First-principles data

MnAu3 in I4/mmm, (100) surface, 6.0 Å film
functional: DFT-r2SCAN
work function: 4.78 eV

Nb2W2S7Te in P3m1
functional: r2SCAN+D3(BJ)
lattice constant a: 3.277 Å
lattice constant c: 25.10 Å

Sr2ZnPAs in Cmc2_1
functional: DFT-PBEsol
calculated smallest direct gap: 0.534 eV

AuAsTe4 in C2/m
functional: DFT-r2SCAN
energy of formation: 0.02 eV/atom

MgZn5SSe5 in Pm, neutral Se vacancy (V_Se) (site 3 of 5), 24-atom cell, μ_i = μ_i(pure element)
functional: AM05
remark: doubtful: it includes the strain energy of another functional's geometry
defect formation energy: 3.86 eV

Nb2WMo8(001) surface in C2/m, film thickness 6.8 Å
functional: rev-vdW-DF2
calculated band gap: 0.00 eV

Ba3V2O8 in R-3m, Ru substituting for V, 1 in 8
functional: DFT-PBEsol
substitution energy: 7.40 eV

Ir3Cu2(10-11) surface in R-3m, film thickness 6.9 Å
functional: DFT-PBEsol
surface energy: 2.74 J/m2

Li3MgAl4 in P-4m2, neutral Mg-on-Al antisite (Mg_Al) (next to 4 Al and 8 Li), 32-atom cell, μ_i = μ_i(pure element)
functional: DFT-r2SCAN
defect formation energy: 0.10 eV

MgSc2Al9 in P4/mmm, W substituting for Sc, 1 in 8
functional: DFT-HSE06
substitution energy: 2.28 eV

hP16-tungsten triboride in P6_3/mmc, neutral W vacancy (V_W) (site 2 of 2), supercell of 48 atoms
functional: DFT (LDA)
density of states within about 0.4 eV of the Fermi level: 0.154 states/eV per atom

ScTiCu4Al2 in Fddd, neutral Sc-on-Al antisite (Sc_Al), 32-atom cell, μ_i = μ_i(pure element)
functional: DFT-r2SCAN
defect formation energy: 1.58 eV

CaPt2AuO6 in C2/m, C substituting for O (C_O) (3-fold site), substitution level 1/18
functional: DFT-PBEsol
lattice constant a: 7.219 Å
lattice constant b: 10.25 Å
lattice constant c: 3.301 Å
mean distance from the doped site to its 3 nearest neighbours: 1.946 Å
change in volume per atom: 0.264 %

Ga8NAs7 in R3
functional: r2SCAN0
remark: doubtful: the run may have ended in a false, metastable or unconverged electronic or spin state
calculated band gap: 0.59 eV

As4S3Te3, P substituting for Te (P_Te) (6-fold site) in a sheet, substitution level 1/6
functional: r2SCAN+D3(BJ)
remark: doubtful: it includes the strain energy of another functional's geometry
substitution energy: 0.62 eV

CoPtSe4 in C2/m
functional: r2SCAN+rVV10
calculated band gap: 0.00 eV

Ca2PbI6 in P-31m, sheet, 1 layer
functional: DFT (LDA)
mean electron mass: 0.77 m_e

Cs2SiH6 in P-3m1, neutral Si vacancy (V_Si), 54-atom cell, μ_i = μ_i(pure element)
functional: DFT-PBEsol
defect formation energy: 2.01 eV

Ru2IrCuAl2(110) surface in P4/mmm, film thickness 8.4 Å
functional: DFT-r2SCAN
mean distance to the nearest neighbour: 2.519 Å
distance between the film's outermost nuclei: 6.594 Å
shortest distance between two atoms: 2.462 Å

gallium niobate (GaNbO4) in P2/c
functional: DFT-PBEsol
volume: 10.6 Å³/atom
lab value: GaNbO4 (C2): volume 12.59 Å³/atom (diffraction)

Ge4N4SO in Cm
functional: DFT-PBEsol
energy of formation: -0.42 eV/atom

Mg3Cd3S4Te2 in P3m1, Sb substituting for Te (Sb_Te) (next to 3 Cd and 1 Mg), substitution level 1/8
functional: DFT-r2SCAN
remark: doubtful: the moment doesn't fit the electron count, so bands are partly filled on this k-mesh
net spin moment of the cell: 0.556 μB
largest spin moment on one atom: 0.169 μB

Mn2Pd5Sb in Pbam, neutral Pd vacancy (V_Pd) (site 2 of 3), supercell of 32 atoms
functional: DFT-HSE06
density of states within about 0.4 eV of the Fermi level: 0.278 states/eV per atom
net spin moment of the cell: 0.080 μB
largest spin moment on one atom: 4.531 μB

ZrCr6Ge6 in P6/mmm
functional: DFT-PBEsol
lowest optical phonon at the zone centre (negative if imaginary): 113.3 cm⁻¹